Crystal	Space group	System	Functional	Remark	Result	measured
cubic Laves phase Os₂Th	-	Y(Th), 25% Y	r²SCAN	-	lattice constant a 7.662 Å; mean distance from the doped site to its 16 nearest neighbours 3.195 Å; change in volume per atom -1.235 %	-
rhombohedral dysprosium oxyfluoride	-	-	GGA-PBEsol	-	lattice constant a 3.786 Å; lattice constant c 18.90 Å; density 8.387 g/cm³; mean distance to the nearest neighbour 2.304 Å; shortest distance between two atoms 2.242 Å	a = 3.819, c = 19.04 Å (rhombohedral, hexagonal axes); DyOF (phase not stated): density = 8.18 g/cm³
tetragonal ordered MgS₀.₅Se₀.₂₅Te₀.₂₅	P4mm	-	r²SCAN	-	lattice constant a 3.866 Å; lattice constant c 11.14 Å; density 3.671 g/cm³; mean distance to the nearest neighbour 2.565 Å; mean distance from Mg to its 6 nearest neighbours 2.758 Å	-
tetragonal ZnBa₃N₂O	P4/mmm	Ge(N), 1 in 8	r²SCAN	-	lattice constant a 4.146 Å; lattice constant c 9.457 Å; mean distance from the doped site to its nearest neighbour 2.204 Å; change in volume per atom 5.136 %	-
cubic sodium lanthanum osmium hydride NaLaOsH₆	F4̄3m	-	r²SCAN	-	lattice constant a 7.328 Å	-
trigonal YBa₃Sb₂O₉	P3̄m1	-	r²SCAN	-	lattice constant a 5.985 Å; lattice constant c 7.308 Å	-
tetragonal ditantalum silicide (Ta₂Si)	I4/mcm	Pd(Ta), 1 in 16	r²SCAN	-	lattice constant a 6.159 Å; lattice constant c 5.033 Å; mean distance from the doped site to its 15 nearest neighbours 3.012 Å; change in volume per atom -0.611 %	-
Sn3Ge8Si3	P1	-	r²SCAN	-	lattice constant a 4.103 Å; lattice constant b 7.106 Å; lattice constant c 12.36 Å	-
monoclinic Ta-Cr-Ga compound TaCrGa	C2/m	Fe(Cr), 1 in 12	r²SCAN	doubtful	lattice constant a 8.680 Å; lattice constant b 5.068 Å; lattice constant c 4.931 Å; change in volume per atom 3.554 %	-
trigonal indium aluminum nitride InAl₅N₆	P3m1	-	GGA-PBEsol	-	lattice constant a 3.175 Å; lattice constant c 15.46 Å	-
Sb2Se2Te	R3m	I substituting for Te, 1 in 7	r²SCAN+D3(BJ)	-	lattice constant a 4.160 Å; lattice constant c 29.46 Å; mean distance from the doped site to its 3 nearest neighbours 3.219 Å; change in volume per atom 1.960 %	-
orthorhombic cesium palladium telluride Cs₂PdTe₂	Pbam	Ga(Pd), 1 in 8	r²SCAN	-	lattice constant a 7.070 Å; lattice constant b 13.48 Å; lattice constant c 4.085 Å; mean distance from the doped site to its 4 nearest neighbours 2.715 Å; change in volume per atom 1.039 %	-
orthorhombic bismuth indium sulfide Bi₃InS₆	Cmc2₁	Se(S) (site 1 of 4), 1 in 24	r²SCAN	-	lattice constant a 11.15 Å; lattice constant b 13.86 Å; lattice constant c 6.713 Å; mean distance from the doped site to its nearest neighbour 2.540 Å; change in volume per atom 1.173 %	-
tetragonal NbRbCs₂OF₅	I4mm	-	r²SCAN	-	lattice constant a 6.674 Å; lattice constant c 9.358 Å	-
tetragonal Pu-Ga compound PuGa₆	P4/nbm	Pb(Ga) (5-fold site), 1 in 24	GGA-PBEsol	not the ground state	lattice constant a 5.924 Å; lattice constant c 7.610 Å; mean distance from the doped site to its 5 nearest neighbours 2.778 Å; change in volume per atom 3.024 %	-
orthorhombic vanadium pentoxide	Pmmn	Mn(V), 1 in 8	r²SCAN	-	lattice constant a 3.564 Å; lattice constant b 11.37 Å; lattice constant c 4.407 Å; mean distance from the doped site to its 5 nearest neighbours 1.790 Å; change in volume per atom 0.113 %	-
TiAl3-type Pd₃V	-	Fe(Pd) (site 2 of 2), 1 in 24	r²SCAN	doubtful: the cells may be in different spin or electronic states, so their differences needn't come from the stated change	lattice constant a 3.871 Å; lattice constant c 7.741 Å; mean distance from the doped site to its 12 nearest neighbours 2.707 Å; change in volume per atom 0.337 %	-
CuAu-ordered copper indium sulfide	-	Mo(In), 1 in 8	r²SCAN	-	lattice constant a 3.929 Å; lattice constant c 5.426 Å; mean distance from the doped site to its 4 nearest neighbours 2.328 Å; change in volume per atom -1.279 %	-
rhombohedral ordered Cd₀.₅Hg₀.₅S₀.₂₅Se₀.₇₅	R3m	P(Se) (next to 3 Cd and 1 Hg), 1 in 12	r²SCAN	-	lattice constant a 4.285 Å; lattice constant c 42.39 Å; mean distance from the doped site to its 4 nearest neighbours 2.485 Å; change in volume per atom -1.109 %	-
double perovskite strontium aluminum niobate	-	Ta(Nb), 1 in 4	GGA-PBEsol	-	lattice constant a 7.766 Å; mean distance from the doped site to its 6 nearest neighbours 1.977 Å; change in volume per atom 0.040 %	-
cubic manganese aluminum (MnAl)	Pm3̄m	Li(Al), 1 in 16	GGA-PBEsol	-	lattice constant a 2.915 Å; mean distance from the doped site to its 8 nearest neighbours 2.510 Å; change in volume per atom 0.153 %	-
triclinic Cs₂PSe₅	P1̄	As(P), 1 in 4	r²SCAN	-	lattice constant a 7.514 Å; lattice constant b 7.625 Å; lattice constant c 10.35 Å; mean distance from the doped site to its 4 nearest neighbours 2.338 Å; change in volume per atom 0.514 %	-
tetragonal V-Pd compound V₇Pd	I4/mmm	Pt(Pd), 1 in 4	r²SCAN	-	lattice constant a 4.223 Å; lattice constant c 11.97 Å; mean distance from the doped site to its 8 nearest neighbours 2.616 Å; change in volume per atom -0.053 %	-
tetragonal palladium mercury selenide Pd₅HgSe	P4/mmm	-	r²SCAN	-	lattice constant a 4.037 Å; lattice constant c 7.120 Å	a = 4.013, c = 7.039 Å (powder XRD)
CdHg4S2Se3	I-4m2	-	r²SCAN	-	lattice constant a 4.302 Å; lattice constant c 30.34 Å; density 7.191 g/cm³; mean distance to the nearest neighbour 2.622 Å; mean distance from Cd to its 4 nearest neighbours 2.562 Å	-
rhombohedral strontium tantalum oxide Sr₃Ta₂O₈	R3̄m	-	HSE	-	lattice constant a 5.989 Å; lattice constant c 20.00 Å; density 6.037 g/cm³; mean distance to the nearest neighbour 1.987 Å; mean distance from Ta to its 4 nearest neighbours 1.847 Å	-
tetragonal titanium rhodium arsenide TiRh₅As	P4/mmm	-	r²SCAN	-	lattice constant a 3.900 Å; lattice constant c 6.733 Å	-
stannite-type CZTS	-	Se(Sn), 1 in 4	r²SCAN	-	lattice constant a 5.398 Å; lattice constant c 10.87 Å; mean distance from the doped site to its 4 nearest neighbours 2.487 Å; change in volume per atom -0.057 %	-
Ag2Ga2SSe3	C2	-	HSE	-	lattice constant a 12.35 Å; lattice constant b 6.004 Å; lattice constant c 5.923 Å; density 5.347 g/cm³; mean distance to the nearest neighbour 2.412 Å; β of the conventional cell 118.0 °	-
Cd7ZnO8	P4/mmm	-	r²SCAN	-	lattice constant a 4.687 Å; lattice constant c 9.334 Å	-
tetragonal copper iron selenide (CuFeSe₂)	P4̄2m	-	r²SCAN	-	lattice constant a 5.530 Å; lattice constant c 5.450 Å	-
In2TeSe	Cm	-	HSE06+D3	-	lattice constant a 11.64 Å; lattice constant b 4.220 Å; lattice constant c 5.386 Å; density 5.771 g/cm³; mean distance to the nearest neighbour 2.724 Å; β of the conventional cell 108.5 °	-